Calculated properties

| formula | space group | case | functional | volume [Å³/atom] | lab value |
|---|---|---|---|---|---|
| Ba3Ti3O6(BO3)2 | No. 157 | - | r2SCANh | 13 | Ba3Ti3O6(BO3)2 (P-62m): volume 13.03 Å³/atom (diffraction) |
| Ta9IrSb2 | P-3c1 | - | r2SCAN+rVV10 | 18 | - |
| Pd3CuH4 | No. 55 | - | r2SCAN meta-GGA | 9 | - |
| CdSb2 | No. 33 | - | r2SCAN meta-GGA | 36 | - |
| NaYAl4Si4 | P4/mmm | no spin | r2SCAN meta-GGA | 18 | - |
| W2Ir3B5 | No. 44 | - | r2SCAN+rVV10 | 11 | - |
| Ag2HgSiTe4 | No. 7 | - | r2SCAN meta-GGA | 32 | - |
| Hf3Mo4S14 | P312 | - | r2SCAN+rVV10 | 21 | - |